First-principles data

bismuth ferrite (BiFeO3) (Pm-3m, No. 221) was studied in DFT-PBE (remark: doubtful: it includes the strain energy of another functional's geometry), where its energy relative to the R3c structure equals 102.8 meV/atom. ordered W0.5Mo0.5Co3 (P-6m2, No. 187) (+2% [0001] uniaxial strain, lateral dimensions fixed) was studied in DFT-PBE, where its net moment equals 0.24 μB/atom. A freestanding sheet of indium monosulfide (InS) (uniaxial strain of -1.2% parallel to the shortest primitive vector) was studied in DFT-HSE06, where its calculated smallest direct gap equals 3.032 eV. Experiment gives CdSe (P63mc) a shear modulus of 15.29 GPa (polycrystal, 295 K, from pulse-echo speeds of sound), a Young's modulus of 50 GPa, a C11 of 74 GPa (single crystal, 298 K), a C12 of 46.1 GPa (wurtzite), a C13 of 38.9 GPa (hexagonal, single crystal, 298 K) and a C33 of 83.6 GPa (single crystal, 298 K). wurtzite CdSe (P63mc) was studied in PET-OMat-S (machine-learned potential), where its shear modulus (Hill average) equals 15.83 GPa, its Young's modulus (Hill average) equals 42.53 GPa, its elastic constant C11 equals 67.70 GPa, its elastic constant C12 equals 37.60 GPa, its elastic constant C13 equals 30.33 GPa and its elastic constant C33 equals 74.55 GPa. Within DFT-PBE, NbHfCN (R3m, No. 160) (remark: doubtful: it includes the strain energy of another functional's geometry) is found to have an energy of formation of -1.13 eV/atom. ordered TiSi0.5Ge0.5N2O (P1, No. 1) ((001)-plane biaxial strain: +1%, cell clamped out of plane) was studied in DFT-PBE, where its hole mass (harmonic mean over directions) equals 1.747 m_e. Within DFT-PBEsol, PtCoFe2 (P2/m, No. 10) (in the Fe2CoNi lattice) is found to have a mean distance to the nearest neighbour of 2.363 Å and a mean distance from the Pt site to its 8 nearest neighbours of 2.454 Å. Within DFT-PBE, Mo3Ti2ZrN6 (P3m1, No. 156) is found to have a density of states within about 0.4 eV of the Fermi level of 0.528 states/eV per atom.